Calculated properties

Compound	Space group	System	Method	Result	observed
TaTi3Si4	Pmmm	-	PBE	volume 15.0 Å³/atom	-
rock-salt TaC	Fm-3m	-	PBEsol	density of states within about 0.2 eV of the Fermi level 0.311 states/eV per atom; mean Fermi velocity 9.649 10⁵ m/s	-
SbFeO3	R3c	spins ferromagnetic	LDA	energy of formation -1.48 eV/atom	-
GaYP2	P3m1	-	PBE	elastic constant C44 -1.72 GPa	-
rock-salt PbTe	Fm-3m	uniaxial strain ∥ [001]: +2%	GFN1-xTB (tight binding)	energy relative to the unstrained cell 11.27 meV/atom; uniaxial stress, positive in tension 5.728 GPa	-
TiO2	Fd-3m	uniaxially strained by -2.4% along [001], zero transverse strain	GW (G₀W₀@PBE)	calculated band gap 5.48 eV	unstrained TiO2 (anatase, I41/amd): band gap = 3.2 eV
monoclinic HfO2	-	uniaxial strain ∥ [001]: -2%	PBEsol	energy relative to the unstrained cell 2.925 meV/atom; uniaxial stress, positive in tension -3.801 GPa	-
TlBr	-	sheet, +1.6% biaxial strain in its plane	LDA	electron affinity 2.73 eV	-